Task: estimate the r²SCAN result for SnIn$_{2}$S$_{4}$ in Fd$\bar{3}$m, No. 227.
Answer: volume per atom 25.7 Å3/atom

Task: estimate the r²SCAN+rVV10 result for lutetium oxyselenide in P$\bar{3}$m1, No. 164.
Answer: volume per atom 16.0 Å3/atom

Task: estimate the r²SCAN+rVV10 result for HgLiPS$_{4}$ in I$\bar{4}$, No. 82.
Answer: volume per atom 21.2 Å3/atom

Q: What does r²SCAN+U give for Bi$_{3}$Ni$_{2}$MnO$_{15}$P$_{3}$ in P$\bar{1}$, No. 2?
A: The volume per atom is 12.6 Å3/atom.

Q: What does r²SCAN give for CuCoTi$_{2}$ in Fm$\bar{3}$m, No. 225?
A: The volume per atom is 13.9 Å3/atom.

Task: estimate the HSE06 result for BiCu$_{2}$O$_{6}$P in Pnma, No. 62.
Answer: volume per atom 12.0 Å3/atom
Measurements on it find a volume of 11.86 Å³/atom (diffraction).

Task: estimate the r²SCAN result for IrPt$_{2}$O$_{6}$ in P4$_{2}$/mnm, No. 136.
Answer: volume per atom 10.8 Å3/atom

Task: estimate the PBEsol result for Nb$_{3}$Sb in Pm$\bar{3}$n, No. 223.
Answer: volume per atom 18.0 Å3/atom
Experimentally, it has a volume of 18.24 Å³/atom (diffraction).

Task: estimate the r²SCAN+rVV10 result for GaDyI$_{3}$Br in P2$_{1}$/c, No. 14.
Answer: volume per atom 39.4 Å3/atom

Task: estimate the HSE06+D3 result for GaTeBr in Pnnm, No. 58.
Answer: volume per atom 29.6 Å3/atom

Q: What does r²SCAN give for GaHgCuAgS$_{4}$ in I$\bar{4}$, No. 82?
A: The volume per atom is 21.3 Å3/atom.

Task: estimate the r²SCAN+rVV10 result for Al$_{2}$HgSi$_{3}$As$_{4}$ in C2, No. 5.
Answer: volume per atom 22.6 Å3/atom